DFT-LDA run on CdSn3S4 (cadmium tin sulfide) (P4mm), at 2 GPa finished: density of states within about 0.2 eV of the Fermi level = 0.248 states/eV per atom
GGA-PBEsol run on intermetallic CaAl2 (I4/mmm) finished: density of states within about 0.2 eV of the Fermi level = 0.462 states/eV per atom, shear modulus (Hill average) = 17.37 GPa, Young's modulus (Hill average) = 45.97 GPa, elastic constant C11 = 55.70 GPa, elastic constant C12 = 28.28 GPa, elastic constant C13 = 49.83 GPa [measured: CaAl2 (Fd-3m): Young's modulus = 85.5 GPa (nanoindentation)]
DFT-LDA run on ScGe2GaTe5 (P3m1) finished: density of states within about 0.2 eV of the Fermi level = 0.376 states/eV per atom
PBE+D3 run on In2NP (P3m1) finished: density of states within about 0.2 eV of the Fermi level = 0.127 states/eV per atom
r²SCAN run on intermetallic MnCoPd3Ni3 (P-4m2) finished: density of states within about 0.2 eV of the Fermi level = 0.686 states/eV per atom, spin polarisation near the Fermi level = -61.54 %, largest spin moment on one atom = 4.016 μB
GGA-PBEsol run on Zr2VWSe8, sheet (remark: not the ground state) finished: density of states within about 0.2 eV of the Fermi level = 0.574 states/eV per atom, spin polarisation near the Fermi level = 34.49 %
revPBE+D3(BJ) run on intermetallic AuAl (R-3m) finished: density of states within about 0.2 eV of the Fermi level = 0.342 states/eV per atom, mean Fermi velocity = 9.667 10⁵ m/s, energy relative to the P21/m structure = 104.2 meV/atom
optB88-vdW run on WMoSe6 (tungsten molybdenum selenide) (P4/mmm) (remark: doubtful) finished: density of states within about 0.2 eV of the Fermi level = 0.762 states/eV per atom